Al2Ga2P3Sb [C2] by BEEF-vdW => V/N 23.0 Å^3/atom
Ga5N2Sb3 [Imm2] by SOGGA => V/N 18.3 Å^3/atom
VZr2C2N [I4/mmm] by DFT-r2SCAN => V/N 11.9 Å^3/atom
SrLa2O2F4 [I4/mmm] by PET-OMAD-S (machine-learned potential) => V/N 14.9 Å^3/atom
LiFeBr4 [Cmmm] by DFT-HSE06 => V/N 27.6 Å^3/atom
Al3B2As5 [Imm2] by r²SCAN+rVV10 => V/N 18.8 Å^3/atom
PbCd3Se3S [Cm] by SevenNet-0+D3(BJ) (machine-learned potential) => V/N 29.9 Å^3/atom
MoLi3O3F3 [R3], under biaxial strain of -2% in the (0001) plane by DFT-r2SCAN => V/N 9.9 Å^3/atom
CoMo2P [Amm2] by SevenNet-0 (machine-learned potential) (remark: doubtful: it relaxed to a cell whose proportions differ from the given one's by over 8%) => V/N 13.4 Å^3/atom
Ga4C3 [R-3m], +1.6% biaxial strain in the (0001) plane by DFT-r2SCAN => V/N 12.6 Å^3/atom
Rh4Ti3HfAs4 [P-43m] by PET-OMAD-S (machine-learned potential) => V/N 16.9 Å^3/atom
IrTiGe [P-6m2], uniaxial strain ∥ [0001]: -1.5% by optB88-vdW => V/N 15.2 Å^3/atom
AlCu [P6/mmm] by SCAN => V/N 14.5 Å^3/atom; vs experiment: AlCu (C2/m): volume 14.03 Å³/atom (diffraction)
In6Pt2CeLa [Amm2] by DFT-PBEsol => V/N 23.7 Å^3/atom
SnGe5C2 [Cmm2] by DFT-PBEsol => V/N 18.0 Å^3/atom
GaScN2 [P3m1] by DFT-HSE06 => V/N 12.9 Å^3/atom
CaSr2Te3 [P-3m1] by DFT-r2SCAN => V/N 36.0 Å^3/atom
TiAsPS6 [R3] by r²SCAN+D3(BJ)-ATM => V/N 22.9 Å^3/atom
AlB2As3 [I-4m2], external pressure of 7.5 GPa by DFT-r2SCAN => V/N 15.6 Å^3/atom
GaSc3N [Pm-3m] by PET-OMAD-S (machine-learned potential) => V/N 16.3 Å^3/atom
MoWV2 [Fm-3m], external pressure of 3 GPa by HSEsol => V/N 13.7 Å^3/atom
TlInTeS4 [I-4] by PET-OMAD-S (machine-learned potential) => V/N 26.0 Å^3/atom
BaCl4 [P-1] by DFT-r2SCAN => V/N 29.3 Å^3/atom
Ir4CaSrGe4 [Cmmm], under biaxial strain of +1.5% in the (001) plane by PET-OMat-S (machine-learned potential) => V/N 19.3 Å^3/atom
Ca2BiSbO6 [C2/m] by DFT-r2SCAN => V/N 13.9 Å^3/atom
GeS2 [Fdd2], uniaxial strain ∥ [010]: +1.6% by HSE12s => V/N 29.0 Å^3/atom; vs experiment: unstrained GeS2 (Fdd2): volume 24.82 Å³/atom (diffraction)
hexagonal OsB by DFT-r2SCAN => V/N 10.4 Å^3/atom
Au6InSn [P-6m2] by GAM (remark: doubtful: it relaxed to a cell whose proportions differ from the given one's by over 8%) => V/N 20.0 Å^3/atom
NiW2Si [P4/mmm] by DFT-r2SCAN => V/N 13.7 Å^3/atom
BeO [F-43m], under biaxial strain of -3% in the (001) plane by PET-OMat-S (machine-learned potential) => V/N 6.8 Å^3/atom; vs experiment: unstrained BeO (P63mc): volume 6.90 Å³/atom (diffraction)
Al3Cu2CoCa3Sr3 [Cm], external pressure of 2 GPa by SG4 => V/N 27.8 Å^3/atom
CdNaPSe4 [I-4] by DFT (LDA) => V/N 28.2 Å^3/atom